Computed values

- L10 AuCu: PET-OMAD-S (machine-learned potential) mean atomic volume 14.2 Å³/atom [lab value: volume = 14.39 Å³/atom (diffraction)]
- trigonal Ga1 H1 Si1 Sr1 [P3m1]: DFT-PBEsol mean atomic volume 18.0 Å³/atom [lab value: volume = 19.00 Å³/atom (diffraction)]
- ZnSiN2 [R3m], +1.5% biaxial strain in the (11-20) plane: PET-OMAD-S (machine-learned potential) mean atomic volume 10.7 Å³/atom
- zinc-blende BP [F-43m], -1.2% biaxial strain in the (001) plane: GFN1-xTB (tight binding) mean atomic volume 11.8 Å³/atom [lab value: unstrained BP (F-43m): volume = 11.77 Å³/atom (diffraction)]
- LiZnN [F-43m], at 15 GPa: PET-MAD-S 1.6 (machine-learned potential) mean atomic volume 8.7 Å³/atom [lab value: LiZnN (F-43m) at ambient pressure: volume = 9.67 Å³/atom (diffraction)]
- ZnTe [F-43m]: DFT-PBEsol mean atomic volume 27.9 Å³/atom [lab value: volume = 28.22 Å³/atom (diffraction)]
- trigonal B2 N1 P1 [P3m1], at 1.5 GPa: revPBE mean atomic volume 8.9 Å³/atom
- tetragonal Ge1 Ir1 Ru1 Ti1 [P4mm]: AM05 mean atomic volume 14.1 Å³/atom
- rock-salt CaS: DFT (LDA) mean atomic volume 21.5 Å³/atom [lab value: volume = 23.03 Å³/atom (diffraction)]
- tetragonal rutile SnO<sub>2</sub>, at 1.5 GPa: rigid-ion Morse (force field) mean atomic volume 11.9 Å³/atom [lab value: SnO2 (P42/mnm) at ambient pressure: volume = 11.91 Å³/atom (diffraction)]
- tetragonal PdO, at 10 GPa: RPBE mean atomic volume 12.5 Å³/atom [lab value: PdO (P42/mmc) at ambient pressure: volume = 12.23 Å³/atom (diffraction)]
- cubic Au3 Mo1 [Fm-3m]: DFT-PBE (remark: not the ground state) mean atomic volume 17.5 Å³/atom
- tetragonal Ge1 Ti1 Y1 [P4/nmm]: PET-OMat-S (machine-learned potential) mean atomic volume 21.1 Å³/atom [lab value: volume = 20.85 Å³/atom (diffraction)]
- Al1 N1, under biaxial strain of -1% in the (0001) plane: DFT-PBEsol mean atomic volume 10.4 Å³/atom [lab value: unstrained Al1 N1 (P63mc): volume = 10.43 Å³/atom (diffraction)]
- antifluorite Li<sub>2</sub>Se [Fm-3m], at 1.5 GPa: PET-OMAD-S (machine-learned potential) mean atomic volume 16.8 Å³/atom [lab value: Li2Se (Fm-3m) at ambient pressure: volume = 18.05 Å³/atom (diffraction)]
- N1 Ti1, at 4.5 GPa: GFN1-xTB (tight binding) mean atomic volume 9.0 Å³/atom [lab value: N1 Ti1 (Fm-3m) at ambient pressure: volume = 9.49 Å³/atom (diffraction)]
- tetragonal Ir1 O2 [P4<sub>2</sub>/mnm]: DFT-PBEsol mean atomic volume 10.5 Å³/atom [lab value: volume = 10.68 Å³/atom (diffraction)]
- B2 HfRu [Pm-3m]: DFT-PBE mean atomic volume 17.1 Å³/atom [lab value: volume = 16.90 Å³/atom (diffraction)]
- Pt: LAK mean atomic volume 16.1 Å³/atom [lab value: volume = 15.08 Å³/atom (diffraction)]
- As1 Ga1, at 2 GPa: DFT-r2SCAN mean atomic volume 22.3 Å³/atom [lab value: As1 Ga1 (F-43m) at ambient pressure: volume = 22.59 Å³/atom (diffraction)]
- Al2NP [Pmc21]: WC mean atomic volume 14.8 Å³/atom
- trigonal Cu3 Pt2 [P-3m1]: DFT-r2SCAN mean atomic volume 15.0 Å³/atom
- MoP [I41md]: DFT-PBE mean atomic volume 14.6 Å³/atom [lab value: MoP (P-6m2): volume = 14.35 Å³/atom (diffraction)]
- cubic Cs2 F6 Ni1 [Fm-3m]: DFT (LDA) mean atomic volume 17.4 Å³/atom